Ba2 O4 Sn1 (Fddd, No. 70) / rigid-ion Morse (force field) / atomic volume 20.8 Å^3/atom [experiment: Ba2 O4 Sn1 (I4/mmm): volume 16.17 Å³/atom (diffraction)]
Al2 Ca1 La1 (Fm-3m, No. 225) / DFT (PBEsol) / atomic volume 25.5 Å^3/atom
Ba2 H1 N2 (C2/c, No. 15) / vdW-DF2 / atomic volume 22.4 Å^3/atom
As1 Ga2 Sb1 (P3m1, No. 156) / MS1 / atomic volume 26.0 Å^3/atom